DFT results

AM05 predicts that tetragonal SrCaZn (P4/nmm) has an E_form of -0.1 eV atom⁻¹.
MS-PBEl predicts that Cu3Au-type HfIr₃ has a theoretical E_gap of 0.0 eV.
PET-OMAD-S (machine-learned potential) gives rhombohedral CdInPSe (R3m) a C44 of 19.50 GPa, a ν_H of 0.322, a polycrystalline P-wave velocity of 4.096 km/s, an isotropic aggregate V_S of 2.098 km/s and a Debye temperature (elastic) of 234.1 K.
HSE06 gives cubic Ba₂ZnPb (Fm-3m) a VRH shear modulus G of 17.33 GPa, a Hill-averaged Young's modulus of 41.92 GPa, a C11 of 42.92 GPa, a C12 of 14.63 GPa, a C44 of 19.84 GPa and a ν_H of 0.210.
rev-vdW-DF2 predicts that orthorhombic Bi₂OS₂ (Ibam) has a theoretical minimum direct band gap of 1.488 eV. In experiments on Bi2OS2 (tetragonal layered, CeOBiS2 type, P4/nmm), the band gap is 0.99 eV (powder, diffuse reflectance).
SCAN predicts that trigonal SnTiSSe₃ (P3m1) (remark: doubtful: it includes the strain energy of another functional's geometry) has an E_form of -0.8 eV atom⁻¹.
DD-RSH-CAM gives cubic LiHfPdIn (F-43m) a theoretical E_gap of 0.6 eV.
TM predicts that rhombohedral PdMnO₂ (R-3m) (in the PdCoO₂ lattice) has a net magnetization of 0.5 Bohr magnetons per atom.